CoAg in P-6m2; DFT-PBE; average DOS within approximately ±0.2 eV of the Fermi level: 1.015 states/eV per atom; Fermi velocity averaged over the Fermi surface: 3.311 10⁵ m/s; DOS spin polarization near E_F: -70.50 %; largest single-site spin moment (m_max): 1.814 Bohr magnetons
CuCrTe2 in P-4m2; r2SCAN+rVV10; total magnetic moment per atom: 0.75 μ_B/atom
AlAg in R-3m; DFT-PBEsol; volume: 16.2 Å^3/atom
GeSe, sheet, +1% uniaxial strain in its plane, at right angles to a shortest lattice vector; DFT-PBEsol; ionization potential: 4.29 eV
Pb3Se2Te in Immm, -0.8% [010] uniaxial strain; DFT-PBE (remark: doubtful); conduction-band effective mass: 0.14 m0
Cs2Zn2Sb2SeS5 in Cm; DFT (LDA); average Zn-site bond length (4 nearest neighbors): 2.363 Å
Ti2ZrBa3O9 in Cmmm, -1.5% [100] uniaxial strain; DFT-PBE; cell length a: 5.687 Å; b: 17.37 Å; lattice parameter c: 4.129 Å; density: 6.047 g/cm3; average nearest-neighbor distance: 2.166 Å; minimum first-shell distance around O: 1.965 Å
NiCo2Fe2 in I4mm; DFT (LDA) (remark: doubtful); average DOS within approximately ±0.2 eV of the Fermi level: 1.525 states/eV per atom
Pb2SSe in P3m1; DFT-PBEsol; volume: 33.2 Å^3/atom
PdS in Fm-3m; DFT-PBE; longitudinal acoustic velocity (polycrystalline average): 4.850 km/s; polycrystalline transverse sound velocity: 2.118 km/s; Θ_D (elastic): 281.9 K
Bi2In2Te3 in R-3m, at the lattice parameters of Al2Bi2Te3; PBE+D3(BJ); average DOS within approximately ±0.2 eV of the Fermi level: 0.418 states/eV per atom
Sn4GeSeTe4 in R3m, +1.2% (0001) biaxial strain; PET-OMAD-S (machine-learned potential); strain energy: 1.235 meV/atom; mean biaxial stress (tension positive): 0.572 GPa
CoSc3C4 in Immm, -2% [100] uniaxial strain; DFT-PBEsol; volume: 10.7 Å^3/atom [experiment: unstrained CoSc3C4 (Immm): volume = 11.11 Å³/atom (293 K, diffraction)]
In2NAs in P3m1, +1% biaxial strain in the (0001) plane; DFT-PBEsol; out-of-plane strain normal to (0001): -0.689 %
Al3PAsSb in P3m1, at the lattice parameters of Ga3PAsSb; DFT (LDA); min. optical phonon freq. at Γ (imag. as negative): 55.14 1/cm
RuVSr3O7 in I4mm; DFT (r2SCAN); total magnetic moment per atom: 0.00 μ_B/atom